{"formula": "tetragonal GaAl2BN4", "sg": "No. 82", "xc": "PBEsol", "hole mass (harmonic mean over directions) [m_e]": 0.615, "shear modulus (Hill average) [GPa]": 143.7, "Young's modulus (Hill average) [GPa]": 356.7, "elastic constant C11 [GPa]": 356.6, "elastic constant C12 [GPa]": 161.3}
{"formula": "orthorhombic Ag14GaGe", "sg": "No. 38", "case": "neutral Ga self-interstitial, 32-atom cell, μ_i = μ_i(pure element)", "xc": "r2SCAN", "formation energy [eV]": 1.55}
{"formula": "cinnabar-type cadmium(II) telluride", "sg": "No. 152", "case": "Mo incorporated on the Cd sublattice, sublattice concentration 1/12", "xc": "MS0", "net spin moment of the cell [μB]": 2.001, "largest spin moment on one atom [μB]": 1.714}
{"formula": "MgPt2In", "sg": "P4/mmm", "xc": "r2SCAN", "lattice constant a [Å]": 4.183, "lattice constant c [Å]": 3.775}
{"formula": "Hf4TiS10", "sg": "P-3m1", "case": "Sb substituting for Ti, 1 in 4", "xc": "r2SCAN+D3(BJ)", "remark": "doubtful: the moment doesn't fit the electron count, so bands are partly filled on this k-mesh", "net spin moment of the cell [μB]": 0.778, "largest spin moment on one atom [μB]": 0.119}
{"formula": "tetragonal Cs2MgCl4", "sg": "No. 139", "xc": "PET-MAD-S 1.6 (machine-learned potential)", "volume [Å³ per atom]": 31.4, "observed": "Cs2MgCl4 (Pnma): volume 34.72 Å³/atom (diffraction)"}
{"formula": "(010)-oriented monoclinic gadolinium disilicate surface", "sg": "No. 14", "case": "film 16.5 angstroms in thickness", "xc": "HSE06", "computed band gap [eV]": 5.50}
{"formula": "trigonal InGa5S6", "sg": "No. 156", "case": "Cd incorporated on the In sublattice, sublattice concentration 1/4", "xc": "r2SCAN+D3(BJ)-ATM", "substitution energy [eV]": 1.43}
{"formula": "TlMnAsI6", "sg": "P312", "case": "(11-20) surface, 3.7 Å film", "xc": "HSE06", "electron affinity [eV]": 4.12}
{"formula": "trigonal TiTa4NbC6", "sg": "No. 156", "case": "neutral C vacancy (site 1 of 6), 48-atom cell, μ_i = μ_i(pure element)", "xc": "PBEsol", "remark": "doubtful", "formation energy [eV]": 0.72}
{"formula": "orthorhombic SrCaGa2", "sg": "No. 38", "xc": "PET-MAD-S 1.6 (machine-learned potential)", "remark": "doubtful: it relaxed to a cell whose proportions differ from the given one's by over 8%", "volume [Å³ per atom]": 28.8}
{"formula": "triclinic Ti5N2", "sg": "No. 2", "case": "neutral Ti vacancy (site 2 of 3), cell size N_atoms = 28", "xc": "r2SCAN", "mean outward shift of the defect site's first shell of neighbours [Å]": -0.007, "largest shift of a host atom [Å]": 0.110}